First-principles data

Compound  Symmetry  Method  V/N [Å³/atom]  experiment
RbCuFCl2  I4/mcm  PET-MAD-S 1.6 (machine-learned potential)  21.1  -
tetragonal CoSnPb  P4/mbm  r²SCAN  19.4  -
monoclinic Ag2SiTe3  Cm  PET-OMat-S (machine-learned potential)  31.3  -
monoclinic CsSbF4  C2  r2SCAN+D3(BJ)-ATM  21.5  CsSbF4 (Pbam): volume = 20.03 Å³/atom (diffraction)
triclinic CuCoCl3Br  P1  MACE-MPA-0 (machine-learned potential)  29.7  -
monoclinic Ca2MgHg3O6  C2/m  MACE-MPA-0+D3(BJ) (machine-learned potential)  16.0  -
hexagonal Cu3Al  P63/mmc  r²SCAN  12.1  -
monoclinic SnNi2SeS2  C2/m  r²SCAN  17.9  -
triclinic ordered CdAs0.75P1.25  P1  GGA-PBEsol  24.4  -
Cs2K2TeSe  Imma  PBE0  44.2  -
triclinic NaPSe3  P-1  GGA-PBEsol  25.2  -
A15 Mo3Si  Pm-3n  HSE  14.3  volume = 14.58 Å³/atom (diffraction)
CoPt2Ni2Si4  P3m1  GGA-PBEsol  13.7  -
tetragonal SrZnAsF  P4/nmm  GGA-PBEsol  18.7  -
cubic UNi2Sn  -  PET-OMat-S (machine-learned potential)  16.9  volume = 17.05 Å³/atom (diffraction)
monoclinic Hf2CoAu  P21/m  SevenNet-l3i5 (machine-learned potential)  18.1  -